Computed values

Ti<sub>2</sub>Ta<sub>3</sub>C<sub>3</sub>Br in P-3m1, #164 was studied in r2SCAN, where its E<sub>form</sub> equals -0.90 eV per atom. Li<sub>3</sub>Tl<sub>2</sub> in R-3m, #166 was studied in the RPA on formation and cohesion (on PBEsol's orbitals), where its formation energy E<sub>f</sub> at the RPA level equals -0.24 eV per atom and its RPA atomization energy per atom equals 1.97 eV per atom. Within r²SCAN+rVV10, Ba(OH)<sub>2</sub>·3H<sub>2</sub>O in Pm, #6 is found to have a magnetic moment of 0.00 Bohr magnetons per atom. Measurements on CaTiO3 (I4/mcm) find a volume of 11.76 Å³/atom (298 K, diffraction). tetragonal CaTiO<sub>3</sub> perovskite was studied in r2SCAN, where its atomic volume equals 11.2 Å3/atom. TlNbO<sub>4</sub> in I4<sub>1</sub>md, #109 was studied in r²SCAN+rVV10, where its B<sub>0</sub> equals 192 GPa. Within PBE, MnCr2O6 in P42/mnm is found to have a B<sub>0</sub> of 229 GPa. Within r2SCAN, ThFeSi in I4<sub>1</sub>md, #109 is found to have a density ρ of 8.61 g/cc, a cohesive energy per atom of 5.54 eV per atom and a N(E<sub>F</sub>) of 0.581 per eV per atom. Within r²SCAN+U, K<sub>3</sub>NaFe<sub>2</sub>O<sub>8</sub> in P-3m1, #164 is found to have an atomic volume of 15.4 Å3/atom. When Eu2O3 (Ia-3) is measured, the bulk modulus is 115 GPa (powder, equation of state). A-type Eu<sub>2</sub>O<sub>3</sub> in P-3m1, #164 was studied in r2SCAN, where its B<sub>0</sub> equals 132 GPa. Within PBE, SnF<sub>3</sub> in R-3, #148 is found to have a magnetic moment of 0.00 Bohr magnetons per atom. Within PBE, SrCa<sub>2</sub>FeTe<sub>4</sub>Cl in I4/mcm, #140 is found to have an E<sub>form</sub> of -1.16 eV per atom. Within r2SCAN, Tl<sub>3</sub>VO<sub>4</sub> in R3m, #160 is found to have a magnetic moment of 0.00 Bohr magnetons per atom.